Crystal; Space group; Method; Volume [Å³ per atom]; experiment
orthorhombic CsTbZnSe3; Cmcm, No. 63; r2SCAN+rVV10; 29.7; volume 29.93 Å³/atom (153 K, diffraction)
monoclinic Y4Pd2Zn5; P2/m, No. 10; r²SCAN; 21.1; -
Tl3Np2PuS6; C2/m; r2SCAN+rVV10; 27.0; -
hexagonal SrFe3Ge2; P6_3/mmc, No. 194; r²SCAN; 17.7; -
orthorhombic Ba2Sb; Pnma, No. 62; r2SCAN+rVV10; 41.5; -
Mg14CrBi; Amm2; r²SCAN; 22.5; -
rhombohedral YSc2N; R-3m, No. 166; r²SCAN; 19.9; -
hexagonal Y3PdAl3Sn2; P-62m, No. 189; r²SCAN; 22.0; -
orthorhombic C14H18Br4GeN2; Cmce, No. 64; r2SCAN+rVV10; 11.1; -
orthorhombic Na5VCl8; Cmmm, No. 65; r2SCAN+U+rVV10; 23.8; -
NaAlSiO4; Pca21; r²SCAN; 13.2; volume 13.26 Å³/atom (diffraction)
tetragonal Hf2Mn5AlB2; P4/mbm, No. 127; r²SCAN; 12.5; -
orthorhombic Fe2RhAu; Pmmm, No. 47; r²SCAN; 14.2; -
tetragonal V2CoPt9; P4/mmm, No. 123; r²SCAN; 14.7; -
cubic Ra2YRuO6; Fm-3m, No. 225; r²SCAN; 15.0; -
tetragonal MgNiRh4Ga2; P4/mmm, No. 123; r²SCAN; 13.4; -